DFT results

r²SCAN+SOC gives monoclinic Cd6 S4 Se1 Te1 (Cm, #8) an average electron effective mass of 0.13 m0. In the lab, unstrained LuNi2B2C (I4/mmm) shows a = 3.464, c = 10.631 Å (diffraction). r2SCAN gives tetragonal lutetium nickel borocarbide (LuNi2B2C) (I4/mmm, #139) (+1.5% [001] uniaxial strain) an a of 3.424 angstrom, a unit-cell edge length c of 10.73 angstrom, a density ρ of 8.609 g/cc, a ⟨d_NN⟩ of 1.845 angstrom, a shortest Lu–neighbor distance in the first coordination shell of 2.421 angstrom and a distance from lutetium to the furthest atom in its first coordination sphere of 2.421 angstrom.